First-principles data

- Se2TaTe2W [P3m1, no. 156]: r2SCAN theoretical band gap E_g 0.00 eV
- HfGeSi4N8 [R3m], -1% biaxial strain in the (10-10) plane: PBE0@PBE theoretical band gap E_g 3.56 eV
- PtSiTi [F-43m, no. 216], (001) plane strained biaxially by -2.4%: GW (G₀W₀@PBEsol) theoretical band gap E_g 1.16 eV
- GeMoSi3W [Amm2, no. 38], uniaxial strain ε = -1.5% along [001]: PET-OMAD-S (machine-learned potential) V/N 13.6 A^3/atom
- Sb2SnTe4, 2D form, biaxially strained in plane by +2.4%: PBE theoretical minimum direct energy gap 0.819 eV
- ordered In0.5Ga0.5Sb [P3m1, no. 156], uniaxial strain ε = -2% along [11-20]: HSE06 (remark: doubtful: the step to a band edge, which was taken from another method's bands, may not hold here) theoretical band gap E_g 0.00 eV [experimental value: unstrained In0.5Ga0.5Sb (alloy, F-43m): band gap 0.34 eV]
- Al3As2Sb [Imm2, no. 44], shear strain of +1.12% between the [100] and [001] directions: PBE (remark: doubtful) m_h* (harmonic average over directions) 0.205 m_0
- GaO3Y [R-3c, no. 167], fixed YAlO3 cell: HSE06 theoretical minimum direct energy gap 6.759 eV
- MoNi [P4/mmm, no. 123]: PET-OMat-S (machine-learned potential) bulk modulus B_0 229 GPa
- SnSiGe2 [I-42d]: PET-MAD-S 1.6 (machine-learned potential) V/N 24.7 A^3/atom
- HfPtSSe3 [P3m1, no. 156]: PET-MAD-S 1.6 (machine-learned potential) (remark: doubtful: it includes the strain energy of another functional's geometry) heat of formation -1.07 eV atom⁻¹
- LuTlSSe [R3m]: PBE CBM effective mass 0.99 m_0
- BaCsI3 [Pnma, no. 62], uniaxial strain ε = -2.25% along [001]: r2SCAN longest Ba bond length in the first coordination shell 3.729 Å, ⟨ε_⊥⟩ 0.674 %
- Sn2CO2 [I-4m2], at 1.5 GPa: PBE V/N 14.7 A^3/atom
- Mg2Pt [Fm-3m, no. 225]: PBE heat of formation -0.61 eV atom⁻¹ [experimental value: Mg2Pt (I4/mcm): formation enthalpy -195.6 kJ/mol (powder, 298 K, solution calorimetry in tin)]
- AgAu3Cu2Sn2 [Pm], -1.5% biaxial strain in the (001) plane: PBE electronic density of states near the Fermi level (within about 0.2 eV) 0.324 states/eV per atom, strain energy 2.474 meV/atom, mean in-plane stress σ_∥ (positive = tensile) -1.448 GPa